According to DFT-r2SCAN, ZnAu2SiS4 (Pmn21, No. 31) (biaxially strained by -1.2% in the (001) plane) has a minimum optical phonon frequency ω_min at the Γ point (imaginary modes negative) of -28.90 1/cm. At the DFT-r2SCAN level, TiCrSi3C5 (P3m1, No. 156) (under biaxial strain of +1% in the (0001) plane, other dimensions fixed) shows an avg. NN distance rNN of 1.920 Å, a shortest bond length from Ti to its first coordination sphere of 1.996 Å and a longest center-to-vertex distance in the Ti coordination polyhedron of 2.098 Å. At the MACE-MPA-0 (machine-learned potential) level, TiS2 (Pa-3) shows a V/N of 18.1 Å3/atom. In experiments on TiS2 (C2/m), the volume is 39.12 Å³/atom (diffraction). At the r2SCAN+D3(BJ) level, BiZnBr (Cmcm, No. 63) shows a V/N of 31.1 Å3/atom.